First-principles data

Sn3Ge3Si2 (P3m1, trigonal); PBEsol; volume: 26.2 Å³/atom
In2GaAlP2As2 (Pm, monoclinic); SevenNet-0 (machine-learned potential); volume: 24.8 Å³/atom
SnTiS2Se2 (P3m1, trigonal), ε_biax = +1% in the (0001) plane; rVV10; volume: 23.6 Å³/atom
Mo4SSe4Te3 (P3m1, trigonal), ε_biax = +1% in the (0001) plane; PET-OMat-S+D3(BJ) (machine-learned potential); volume: 21.3 Å³/atom
SiC4 (R3m, rhombohedral); GFN1-xTB (tight binding); volume: 7.6 Å³/atom
Sr2AlNbO6 (P4/mmm, tetragonal); LDA; volume: 11.7 Å³/atom
NaAgSc2S4 (C2/m, monoclinic), under 1 GPa pressure; PET-OMAD-S+D3(BJ) (machine-learned potential); volume: 17.9 Å³/atom
BaSrTi2O6 (R3m), -0.75% biaxial strain in the (0001) plane; PBEsol; volume: 12.2 Å³/atom
HfTiN2 (P4/mmm), +1% biaxial strain in the (001) plane; LAK; volume: 11.1 Å³/atom
AgPrH2 (P-3m1, trigonal), under 1.5 GPa pressure; r²SCAN; volume: 19.0 Å³/atom
Hf2TiSe4Te2 (P3m1, trigonal); r²SCAN+D3(BJ); volume: 25.6 Å³/atom
In2TeS (R-3m, rhombohedral), under 0.5 GPa pressure; PBE; volume: 26.6 Å³/atom
HfNi2Si2 (I4/mmm); PET-OMat-S (machine-learned potential); volume: 13.5 Å³/atom
Ba3ZrTi2O9 (Cmm2, orthorhombic), ε_biax = +1.6% in the (100) plane; PBEsol; volume: 13.8 Å³/atom
Ce3HfO8 (P4/mmm); PBEsol; volume: 12.4 Å³/atom
Ag2NiSn (Pmmn, orthorhombic); PBE; volume: 17.1 Å³/atom
K3BiV2O8 (P-3m1, trigonal); PBE+U; volume: 17.8 Å³/atom
fcc Mo; PBEsol; volume: 15.5 Å³/atom; vs experiment: Mo (Im-3m): volume = 15.57 Å³/atom (diffraction)
anhydrite (CaSO4) (Cmcm, orthorhombic); LDA; volume: 12.2 Å³/atom; vs experiment: volume = 12.63 Å³/atom (diffraction)
LaZnSb2 (P4/nmm, tetragonal); PBEsol; volume: 25.1 Å³/atom
YAlO3 (R-3c, rhombohedral); MACE-MPA-0+D3(BJ) (machine-learned potential); volume: 10.2 Å³/atom; vs experiment: YAlO3 (P63/mmc): volume = 12.34 Å³/atom (diffraction)
Pb2AsTaO6 (Amm2, orthorhombic); PBEsol; volume: 14.6 Å³/atom
LaTaO4 (P-4m2, tetragonal); PBE; volume: 12.7 Å³/atom; vs experiment: LaTaO4 (Cmc21): volume = 13.72 Å³/atom (diffraction)
Nb2C (Fd-3m, cubic); PBEsol; volume: 13.8 Å³/atom
Mo3ReS8 (Imm2, orthorhombic), ε_biax = +1% in the (001) plane; PBE+D3(BJ); volume: 17.5 Å³/atom
LaYSc2O6 (P4/mmm, tetragonal); PBEsol; volume: 12.8 Å³/atom
L10 AuCu, ε_biax = -1% in the (001) plane; PET-OMat-S (machine-learned potential); volume: 14.8 Å³/atom; vs experiment: unstrained AuCu (P4/mmm): volume = 14.39 Å³/atom (diffraction)
Co5PdNi4 (P3m1, trigonal); PBEsol; volume: 10.9 Å³/atom
TaNbN (P3m1, trigonal), uniaxial [0001] strain of +0.5%; PET-OMAD-S (machine-learned potential); volume: 13.2 Å³/atom
face-centered cubic Ba; PBEsol+D3(BJ); volume: 51.7 Å³/atom; vs experiment: Ba (Im-3m): volume = 63.44 Å³/atom (300 K, diffraction)
SnHfO2S (P4/mmm, tetragonal), under 4 GPa pressure; PBE; volume: 17.0 Å³/atom
CsCl-type CsBr; PBEsol; volume: 38.3 Å³/atom